Simulation summary

low quartz (O2Si), (0001) surface plane, 7.3 Å thick layer / HSE06@PBE / ionization energy 9.87 eV; vs measured: O2Si (amorphous): ionisation energy = 9.4 eV
LiInTe2 [P3m1], (11-20) surface, 4.5 Å film / PBE+D3(BJ) / ionization energy 5.78 eV
Cd2O4Sn, (010) surface slab, ca. 10 Å thick, outermost cadmium exchanged for magnesium / HSE06 hybrid DFT / ionization energy 7.64 eV
trigonal MoSeTe [P3m1], free-standing 2D crystal, 4 ML / optB88-vdW (remark: doubtful: the smearing may have much effect on the result) / ionization energy 4.27 eV
orthorhombic O4SiTi [Imm2], (110) surface plane, 4.9 Å thick layer / DFT (PBEsol) / ionization energy 6.19 eV
GaAlNAs [P3m1], (11-20) surface, 7.2 Å film / r2SCAN meta-GGA / ionization energy 5.22 eV
ILi, (110) surface slab, ca. 10 Å thick, outermost lithium exchanged for sodium / DFT (PBEsol) / ionization energy 5.08 eV
AsIn, (110) surface slab, ca. 9 Å thick, outermost arsenic exchanged for antimony / DFT (PBE) / ionization energy 4.47 eV
rhombohedral BiGeSbTe4 [R3m], free-standing 2D crystal, 2 ML / r2SCAN+rVV10 (remark: doubtful) / ionization energy 4.86 eV
zinc-blende InSb [F-43m], (110) surface, 9.4 Å film / HSE06 hybrid DFT / ionization energy 4.95 eV; vs measured: ionisation energy = 4.84 eV (single crystal, (110) face, 1x1 surface)
Mo3S4SeTe [Cm], sheet, 3 layers / DFT (PBEsol) (remark: doubtful) / ionization energy 4.36 eV
PtTe2, free-standing 2D crystal / DFT (PBE) / ionization energy 4.77 eV
hexagonal AlInO3 [P63/mmc], (10-10) surface plane, 11.3 Å thick layer / r2SCAN meta-GGA / ionization energy 5.74 eV
zinc-blende BP [F-43m], (110) surface, 11.3 Å film / HSE06@PBE / ionization energy 5.99 eV
trigonal PtS2 [P-3m1], free-standing 2D crystal, thickness 1 layer / r2SCAN+rVV10 / ionization energy 6.67 eV
rhombohedral Al4As2PSb [R3m], (11-20) surface plane, 8.1 Å thick layer / r2SCAN meta-GGA / ionization energy 5.40 eV
S4SnZr, free-standing 2D crystal / LAK / ionization energy 7.10 eV
InP, (110) surface slab, ca. 10 Å thick, outermost phosphorus exchanged for antimony / AM05 / ionization energy 4.17 eV
zincblende GaP, (110) surface plane, 7.8 Å thick layer / HSE06@PBE / ionization energy 5.82 eV; vs measured: ionisation energy = 5.95 eV ((110) face)
SrCa2F6 [P-3m1], (10-10) surface, 6.8 Å film / HSE06@PBE / ionization energy 9.37 eV
monoclinic GeN2OSi [P21], (100) surface plane, 19.2 Å thick layer / r2SCAN+rVV10 / ionization energy 7.06 eV
BiSb3SeTe5, free-standing 2D crystal / PBE+D4+SOC / ionization energy 4.87 eV
rhombohedral AlBN2 [R3m], (11-20) surface plane, 8.6 Å thick layer / DFT-LDA / ionization energy 5.31 eV
trigonal CdHgTe2 [P3m1], (11-20) surface plane, 9.2 Å thick layer / DFT-LDA / ionization energy 5.41 eV